InGaP₂ (indium gallium phosphide) (P3m1), +1.6% equibiaxial strain in (0001) by DFT-PBEsol (remark: without LO-TO splitting) => highest optical phonon frequency at Γ 347 cm⁻¹ [measured: unstrained InGaP2 (alloy, F-43m): highest zone-centre phonon = 372 cm⁻¹ (infrared transmission)]